First-principles data

Within DFT (LDA), GeS2 (P42/nmc) (remark: doubtful: it includes the strain energy of another functional's geometry) is found to have an energy relative to the I-42d structure of 22.11 meV/atom.

MgZnSSe (R3m, No. 160) was studied in DFT-PBEsol (remark: without LO-TO splitting), where its top optical phonon equals 345 cm-1.

Hf2ZrGeO8 (Pmm2, No. 25) (fixed Hf2ZrNbO8 cell) was studied in DFT-PBE, where its theoretical band gap equals 0.75 eV.

Within DFT-PBEsol, RuCo2NiSi8 (P4/mmm, No. 123) (pressurized to 2 GPa) is found to have a theoretical band gap of 0.00 eV.

BaIn2 (P4/nmm, No. 129) (under uniaxial strain of -3% in the [110] direction) was studied in DFT-PBEsol, where its lowest optical phonon at the zone centre (negative if imaginary) equals 50.33 cm⁻¹.

Within DFT (LDA), WMoS3Se (P3m1) is found to have a mean electron mass of 0.56 m_e.

Within MACE-MPA-0 (machine-learned potential), LuPO4 (P21/c, No. 14) is found to have a volume of 11.1 Å³/atom. In experiments on LuPO4 (I41/amd), the volume is 11.45 Å³/atom (diffraction).

Within DFT-PBE, rock-salt BaTe (Fm-3m) is found to have a Poisson's ratio (Hill average) of 0.257, a longitudinal speed of sound in a polycrystal of 3.186 km/s, a transverse speed of sound in a polycrystal of 1.821 km/s and an elastic Debye temperature of 170.7 K.

Within DFT-HSE06, Mn2STe (Pm, No. 6) is found to have a largest spin moment on one atom of 4.277 μB.

Within DFT-r2SCAN, GdFeO3-type YVO3 (relaxed from Pnma) is found to have a net moment of 0.40 μB/atom.

Within DFT (LDA), wurtzite ZnSe (+2.4% biaxial strain parallel to (10-10)) is found to have a volume of 22.1 Å³/atom. In the lab, unstrained ZnSe (P63mc) shows a volume of 22.39 Å³/atom (diffraction).

Within PBE+D3(BJ), CdO (P3121, No. 152) (fixed HgO cell) is found to have a mean distance to the nearest neighbour of 2.330 Å and a mean distance from the Cd site to its 2 nearest neighbours of 2.330 Å.

Y3Sc2AlN6 (Cm) (+1.6% biaxial strain in the (100) plane) was studied in MACE-MPA-0 (machine-learned potential), where its volume equals 13.1 Å³/atom.

Within DFT-PBE, NbCo3 (Pm-3m, No. 221) (fixed NbRu3 cell) is found to have a net moment of 0.45 μB/atom. When unstrained NbCo3 (C15, Fd-3m) is measured, the saturation moment per atom is 0.128 μB.

YTaO4 (P-4m2, No. 115) was studied in DFT-PBE (remark: doubtful: it includes the strain energy of another functional's geometry), where its energy of formation equals -3.01 eV/atom. Experiment gives YTaO4 (M' monoclinic, P2/c) a formation enthalpy of -2067 kJ/mol (powder, 298 K, oxide melt solution calorimetry with literature oxide enthalpies).

Within PET-OMAD-S (machine-learned potential), Al4PAs2Sb (I-42m) is found to have a shear modulus (Hill average) of 36.05 GPa, a Young's modulus (Hill average) of 91.43 GPa, an elastic constant C11 of 98.18 GPa, an elastic constant C12 of 48.84 GPa, an elastic constant C13 of 50.00 GPa and an elastic constant C33 of 97.73 GPa.